Calculated properties

When tetragonal InAlP2 (P-4m2, no. 115) is calculated with r2SCAN+D3(BJ), the average volume per atom is 22.7 A^3/atom.
We ran PBE+U on orthorhombic Mg2YVO6 (Cmcm, no. 63) and found that its average volume per atom is 13.6 A^3/atom.
When orthorhombic ZrTi3Si8 (Amm2, no. 38) (uniaxial [100] strain of -1.5%) is calculated with GGA-PBEsol, the average volume per atom is 14.4 A^3/atom.
We ran GGA-PBEsol on rhombohedral Sb2FeGaO6 (R3, no. 146) ((0001) plane strained biaxially by -2%) and found that its average volume per atom is 12.0 A^3/atom.
When Al2GaPAs2 (Immm) (at 2 GPa) is calculated with r²SCAN, the average volume per atom is 17.4 A^3/atom.
When GaAlO3 (Cm) (+1.5% biaxial strain in the (001) plane) is calculated with SevenNet-l3i5 (machine-learned potential), the average volume per atom is 10.5 A^3/atom.
When trigonal InGa3Te4 (P3m1, no. 156) is calculated with DFT-LDA, the average volume per atom is 29.9 A^3/atom.
We ran GGA-PBEsol on CsLuSn2O6 (I-42m) and found that its average volume per atom is 13.4 A^3/atom.
We ran r2SCAN+rVV10 on hcp yttrium (uniaxial [11-20] strain of +1.5%) and found that its average volume per atom is 33.4 A^3/atom. In the lab, unstrained Y (P63/mmc) shows a volume of 33.18 Å³/atom (diffraction).
When W6Ir5Pt (Pmm2) (at 5 GPa) is calculated with GGA-PBE, the average volume per atom is 14.9 A^3/atom.
We ran PBE+D3(BJ) on trigonal Ti3SSe5 (P3m1, no. 156) and found that its average volume per atom is 20.1 A^3/atom.
When InGa (Aem2) is calculated with r²SCAN, the average volume per atom is 24.0 A^3/atom.
We ran PET-MAD-S 1.6 (machine-learned potential) on karrooite (magnesium dititanate) (Cmcm, no. 63) and found that its average volume per atom is 11.4 A^3/atom. As measured, MgTi2O5 (Cmcm) has a volume of 11.37 Å³/atom (diffraction).
When diamond cubic silicon (Fd-3m, no. 227) is calculated with GGA-PBEsol, the average volume per atom is 20.0 A^3/atom. Measurements on it find a volume of 20.02 Å³/atom (300 K, diffraction).
We ran PET-OMat-S+D3(BJ) (machine-learned potential) on orthorhombic ScSbSe3 (Pnma, no. 62) and found that its average volume per atom is 23.3 A^3/atom.
We ran SevenNet-0 (machine-learned potential) on tetragonal Sr2BiTaO6 (P4/mmm, no. 123) and found that its average volume per atom is 15.6 A^3/atom.
We ran GGA-PBEsol on hexagonal CoCu (P-6m2, no. 187) and found that its average volume per atom is 11.0 A^3/atom.
When rhombohedral Sn3Ge2C9 (R3m, no. 160) (1.5 GPa) is calculated with vdW-DF2, the average volume per atom is 13.4 A^3/atom.
We ran MACE-MPA-0+D3(BJ) (machine-learned potential) on HfSSe (P3m1) (-1% biaxial strain in the (0001) plane) and found that its average volume per atom is 22.4 A^3/atom.
When monoclinic PtNiGe2 (P2_1/c, no. 14) (uniaxial [001] strain of -3.6%) is calculated with GGA-PBEsol, the average volume per atom is 14.5 A^3/atom.
When cubic Ti6Ni7Ga16 (Fm-3m, no. 225) (3 GPa) is calculated with PET-OMat-S (machine-learned potential), the average volume per atom is 14.1 A^3/atom.
When Sr2NbSnO6 (P4/mmm) is calculated with GGA-PBE, the average volume per atom is 14.9 A^3/atom.
When hexagonal MoSSe (P-6m2, no. 187) is calculated with DFT-LDA, the average volume per atom is 18.0 A^3/atom.
We ran GGA-PBEsol on rhombohedral MgZnSe2 (R3m, no. 160) and found that its average volume per atom is 24.2 A^3/atom.
We ran PET-MAD-S 1.6 (machine-learned potential) on Li6CSe (P-6m2) and found that its average volume per atom is 13.3 A^3/atom.
When rhombohedral Ga4Al3N7 (R3m, no. 160) is calculated with DFT-LDA, the average volume per atom is 10.8 A^3/atom.
We ran GGA-PBEsol on NaFeN (P63mc) (+1% biaxial strain in the (10-10) plane) and found that its average volume per atom is 12.6 A^3/atom.
We ran EAM (force field) on TaWAl10 (P312) (+2.4% uniaxial strain along [11-20]) and found that its average volume per atom is 17.0 A^3/atom.
We ran PET-OMat-S (machine-learned potential) on tetragonal NaEuZn2 (P4/mmm, no. 123) (1.5 GPa) and found that its average volume per atom is 23.7 A^3/atom.
We ran PBEsol+D3(BJ) on wurtzite zinc oxide and found that its average volume per atom is 11.6 A^3/atom. Experimentally, ZnO (P63mc) has a volume of 11.90 Å³/atom (293 K, diffraction).
We ran revTPSS on rhombohedral SnPbGe2 (R3m, no. 160) and found that its average volume per atom is 30.6 A^3/atom.
When Ga3AlO6 (R3) (+0.8% biaxial strain in the (0001) plane) is calculated with GFN1-xTB (tight binding), the average volume per atom is 10.4 A^3/atom.